[EAM (force field)] Ta2Mo5 (#166), +2% biaxial strain parallel to (10-10), zero out-of-plane strain: ΔE vs. the undeformed cell = 21.10 meV per atom, half-trace of the in-plane stress tensor (compression negative) = 9.983 GPa
[PBEsol] zinc-blende indium(III) nitride, at 10 gigapascals: average volume per atom = 14.5 Å³ per atom [expt.: InN (P63mc) at ambient pressure: volume 15.39 Å³/atom (diffraction)]
[PBEsol] Ag2MgGeS2Se2 (#42) (remark: doubtful): hole effective mass (harmonic mean over directions) = 0.201 m_0
[HSE06] CaLaCd (I4mm): computed band gap = 0.00 eV
[SevenNet-0 (machine-learned potential)] Na2LiTiCl6 (#164): average volume per atom = 26.7 Å³ per atom
[EV93] BaSrRhH5 (#44), [100] axis strained uniaxially by +1.2% (remark: doubtful): electron effective mass m* = 0.79 m_0
[PBEsol+DMFT] FeIr4In3 (#123), +1.2% (001) biaxial strain: max. long-lived d moment (PM state) = 2.894 μ_B, maximum short-time (τ = 0) d-shell moment = 3.036 μ_B
[HSE06+D3] HfZrPdS6 (#1): longest center-to-vertex distance in the Pd coordination polyhedron = 2.358 Å